First-principles data

| Crystal | Space group | Theory | Volume [Å³/atom] | experiment |
|---|---|---|---|---|
| Mg₂ZnGa₅ | Pbam | DFT (r2SCAN) | 17.3 | - |
| C6H4BrNO2Pb | C2/c | r²SCAN+rVV10 | 12.8 | volume 13.16 Å³/atom (296 K, diffraction) |